## hexagonal AlNi3Te2 (space group P63/mmc)
r2SCAN+rVV10 results
magnetic moment: 0.0 μB per atom

## orthorhombic Ba3Cu2Se8Sn2 (space group Fdd2)
HSE06 hybrid DFT results
volume: 29 Å³ per atom

## (10-10) wurtzite LaN surface
r2SCAN meta-GGA results
ionization energy: 2.1 eV

## tetragonal As3Sc7Se6 (space group P4/mmm), temperature: 300
Boltzmann equation in r2SCAN results
mean width of the phonons, as a share of their frequency, in r2SCAN at 300 K: 1.0 %
share of the lattice thermal conductivity that is tunnelling between modes at 300 K by the Boltzmann equation in r2SCAN: 8.78 %

## hexagonal Cs2KSb (space group P63/mmc), temperature: 600, bands: hse06, carriers: holes, doping: 19
r2SCAN's bands fitted to HSE06's (with spin-orbit coupling) results
band gap of the bands used, in HSE06 with spin-orbit coupling: 0.87 eV

## cubic O7Th2Ti2 (space group Fd-3m)
r2SCAN+U results
bulk modulus: 194 GPa

## orthorhombic In3Li2NaS3Se3 (space group I212121)
TASK results
calculated band gap: 3.4 eV

## hexagonal ordered Sr0.25Ca0.75AlGe (space group P-6m2)
r2SCAN meta-GGA results
formation energy: -0.5 eV per atom

## (001) tetragonal AcKS2 surface (space group P4/mmm)
r2SCAN+rVV10 results
ionization energy: 2.3 eV

## rhombohedral InScSe2 (space group R-3m), temperature: 600, bands: hse06, carriers: electrons, doping: 19
AMSET without the carriers' screening of phonons (r2SCAN's bands fitted to HSE06's, with spin-orbit coupling) results
Seebeck coefficient with 10¹⁹ electrons per cm³ at 600 K by AMSET: -433 μV/K
peak power factor with electrons at 600 K by AMSET: 13.7 μW/(cm K²)
peak power factor with electrons at 600 K by AMSET along the best axis: 19.5 μW/(cm K²)
ratio of the best axis's peak power factor with electrons at 600 K by AMSET to the worst axis's at that doping: 6.0
peak figure of merit with electrons at 600 K for an assumed lattice: 0.52

## LuCuZnAs2 (space group P2/m)
Boltzmann equation in r2SCAN results
remark: without scattering by electrons
ratio of the best direction's lattice thermal conductivity to the worst's at 300 K by the Boltzmann equation in r2SCAN: 1.72
lattice thermal conductivity in its worst direction at 300 K by the Boltzmann equation in r2SCAN: 1.75 W/(m K)
mean lattice thermal conductivity at 300 K by the Boltzmann equation in r2SCAN: 2.59 W/(m K)

## rhombohedral ordered Ga0.5Al1.5O3 (space group R3), temperature: 300, grain: 20, mass of: Ga, mass: 27.0
Boltzmann equation in r2SCAN, with Ga's mass set to 27 results
share of the lattice thermal conductivity that is tunnelling between modes at 300 K by the Boltzmann equation in r2SCAN, with one element's mass changed: 2.18 %
share of the heat-carrying phonons' scattering that is by four-phonon collisions at 300 K by the Boltzmann equation in r2SCAN, with one element's mass changed: 3.1 %
free path beyond which half of the heat is carried at 300 K by the Boltzmann equation in r2SCAN, with one element's mass changed: 49.0 nm
lattice thermal conductivity along a at 300 K by the Boltzmann equation in r2SCAN, with one element's mass changed: 26.16 W/(m K)
lattice thermal conductivity along b at 300 K by the Boltzmann equation in r2SCAN, with one element's mass changed: 26.16 W/(m K)
lattice thermal conductivity along c at 300 K by the Boltzmann equation in r2SCAN, with one element's mass changed: 27.37 W/(m K)

## triclinic AgCu7P16 (space group P1)
r2SCAN meta-GGA results
bulk modulus: 94 GPa

## rhombohedral B2Ir3 (space group R-3c)
r2SCAN meta-GGA results
formation energy: -0.1 eV per atom

## rhombohedral Pd2Te3 (space group R-3c)
DFT (PBEsol) results
volume: 24 Å³ per atom

## (111) orthorhombic F4SnZn surface (space group Pnna)
r2SCAN meta-GGA results
surface energy: 0.3 J/m²

## trigonal Pt3Te4 (space group P-3m1), spin-orbit: if heavy
the Boltzmann equation for a metal (on r2SCAN's electron-phonon coupling, with PBEsol's spin-orbit correction) results
phonon-limited resistivity at 300 K: 33.81 μΩ cm
phonon-limited resistivity at 300 K along the best direction in r2SCAN, with any correction for spin-orbit coupling: 24.68 μΩ cm
ratio of the highest to the lowest resistivity by direction in r2SCAN, with any correction for spin-orbit coupling: 5.28
mean free path of electrons at 300 K in r2SCAN, with any correction for spin-orbit coupling: 8.5 nm
Drude lifetime of the electrons at 300 K in r2SCAN, with any correction for spin-orbit coupling: 14.1 fs
resistivity at 300 K of a square wire 8 nm wide in r2SCAN, with any correction for spin-orbit coupling: 43.5 μΩ cm
measured: Pt3Te4 (trigonal layered mitrofanovite, R-3m): resistivity 26 μΩ cm (single crystal, in the basal plane, 295 K, four-point probe)

## tetragonal GeS2 (space group I-42d)
r2SCAN+rVV10 results
formation energy: -0.4 eV per atom
measured: GeS2 (P21/c): formation enthalpy -125 kJ/mol (at 298 K, by fluorine bomb calorimetry)

## (100) tetragonal BeTe surface (space group P42/mnm)
r2SCAN meta-GGA results
ionization energy: 5.7 eV

## Be2SeS (space group I-42d), temperature: 300
HSE06 hybrid DFT results
lattice thermal conductivity in its best direction at 300 K by the Boltzmann equation in HSE06: 65.07 W/(m K)
mean lattice thermal conductivity with one isotope of each element at 300 K by the Boltzmann equation in HSE06: 74.59 W/(m K)
share of the heat-carrying phonons' scattering that is by four-phonon collisions at 300 K by the Boltzmann equation in HSE06: 3.5 %
free path beyond which half of the heat is carried at 300 K by the Boltzmann equation in HSE06: 275.6 nm
lattice thermal conductivity along a at 300 K by the Boltzmann equation in HSE06: 57.12 W/(m K)
lattice thermal conductivity along b at 300 K by the Boltzmann equation in HSE06: 57.12 W/(m K)

## CrSi2 (space group I4/mmm)
r2SCAN meta-GGA results
magnetic moment: 0.0 μB per atom

## cubic HgTe3 (space group Im-3m)
G₀W₀@r2SCAN results
lifetime of electrons at 2 eV by G0W0: 6.9 fs
inelastic mean free path of electrons at 2 eV by G0W0: 8.5 nm
inelastic mean free path of electrons at 5 eV by G0W0: 3.3 nm
lifetime of holes at 2 eV by G0W0: 6.9 fs
inelastic mean free path of holes at 2 eV by G0W0: 6.9 nm

## orthorhombic LiMgN4WY (space group Pna21)
r2SCAN meta-GGA results
shear modulus: 29 GPa
Young's modulus: 77 GPa

## Bi2OSe2 (space group P4/nmm), temperature: 300
derived from AMSET without the carriers' screening of phonons (r2SCAN's bands fitted to HSE06's, with spin-orbit coupling), and from the phonons' Boltzmann equation (r2SCAN+rVV10) results
peak figure of merit with electrons at 600 K for the lattice scaled from 300 K: 0.89

## rhombohedral Ag4Sn (space group R-3m)
r2SCAN+rVV10 results
bulk modulus: 91 GPa

## TlCu3Re6Te3Se3S5 (space group R3c)
r2SCAN meta-GGA results
volume: 21 Å³ per atom

## AuAlGeSe4 (space group I-4)
r2SCAN meta-GGA results
shear modulus: 20 GPa
Young's modulus: 53 GPa

## (101) tetragonal BiGa4Sb3 surface (space group I-42m)
r2SCAN meta-GGA results
surface energy: 0.6 J/m²

## triclinic Au6LuSb8Sc5 (space group P1)
r2SCAN+rVV10 results
shear modulus: 40 GPa
Young's modulus: 104 GPa

## tetragonal Bi4Nb20O13 (space group P4/mmm)
r2SCAN meta-GGA results
volume: 15 Å³ per atom

## orthorhombic Na2O7W2 (space group Cmc21)
r2SCAN meta-GGA results
largest coupling of a longitudinal thickness vibration: 9.2 %
largest longitudinal piezoelectric stress coefficient: 2.18 C/m²
largest transverse coefficient e31,f of a clamped film: 2.37 C/m²
hydrostatic piezoelectric coefficient: 12.1 pC/N
least principal strain coefficient in a field along the polar axis: -7.1 pC/N

## hexagonal GeMn2 (space group P63/mmc)
r2SCAN meta-GGA results
magnetic moment: 0.0 μB per atom